First-principles data

crystal, space group, case, theory, remark, result, measured
MoSSe, P-3m1, "P atom occupying a S lattice site, 1 in 8", PBE+D3(BJ), -, unit-cell parameter a 3.220 Å; lattice parameter c 12.23 Å; avg. dopant–NN distance (3 neighbors) 2.409 Å; per-atom volume change ΔV/V0 -0.794 %, -
SrHf3O6, R3m, -, MACE-MPA-0 (machine-learned potential), -, V/N 13 Å3/atom, -
Be5O4S, R3m, "Se substituting for S, 1 in 4", DFT (PBEsol), -, substitution energy 2.0 eV, -
In3Al2P5, Imm2, "neutral In-on-Al antisite, 30-atom cell", HSE06@PBE, -, calculated max. energy gap near EF 1.899 eV; calculated occupied-unoccupied gap 1.899 eV, "In3Al2P5 (alloy, P63mc): band gap = 2.23 eV (nanostructure, 300 K, photoluminescence)"
GeSi2N4, Pm, "neutral N vacancy (site 8 of 8), 28-atom cell, from the pure elements", DFT (r2SCAN), doubtful: it includes the strain energy of another functional's geometry, E_form 6.2 eV, -
Ge3Si3N8, Cc, "In atom occupying a Ge lattice site (site 3 of 3), 1 in 6", DFT (PBE), -, substitution energy 2.8 eV, -
SrCuP, P63/mmc, "neutral P vacancy, 24-atom cell, from the pure elements", DFT (PBEsol), -, E_form 3.7 eV, -
TiSi2-type titanium digermanide(1 0 0), -, 3.7 Å film, DFT (PBE), -, surface energy per unit area 1.3 J/m2, -
MoO3-II, P21/m, "sheet, 2 layers", vdW-DF-C09, -, ionization energy 8.2 eV, MoO3 (Pnma): ionisation energy = 9.5 eV
rock-salt ZrN, Fm-3m, -, DFT (PBE), -, unit-cell parameter a 4.594 Å; density ρ 7.208 g/cm^3; ⟨dNN⟩ 2.297 Å; mean Zr–neighbor distance (6 nearest neighbors) 2.297 Å, "a = 4.6 Å (fcc), density = 7.09 g/cm³ (fcc)"
LiCd, P4/mmm, -, rSCAN, -, V/N 18 Å3/atom, -
Mo2S3Se, Pmn21, "free-standing 2D crystal, 2 layers", PBE+D3(BJ), -, ⟨dNN⟩ 2.420 Å; distance between the outermost atomic planes 9.456 Å; mean spacing of neighbouring layers 6.165 Å, -
carbon, -, "substitutional P dopant in a sheet, 3.12% P", rSCAN, -, cell spin magnetic moment 1 μ_B; maximum local spin moment 0.071 μ_B, -
zirconium orthogermanate, F222, "As atom occupying an O lattice site (3-fold site), under +1.5% of biaxial strain in the (110) plane (on the ordered crystal's own axes), 1 in 20", SevenNet-0 (machine-learned potential), -, substitution energy 5.4 eV, -
TaMn2Al(1 1 0), Fm-3m, 8.4 Å film, DFT (PBEsol), -, surface energy per unit area 2.7 J/m2, -
BeCd2SSe2(0 1 0), Imm2, 12.3 Å film, SCAN, -, ionization energy 5.7 eV, -